Ba(OH)I·4H2O (P-1): theory against experiment

Volume. Calculations give 11.93 Å³/atom with r2SCAN+rVV10. Experiment gives 12.17 Å³/atom (203 K, diffraction) and 12.29 Å³/atom (diffraction).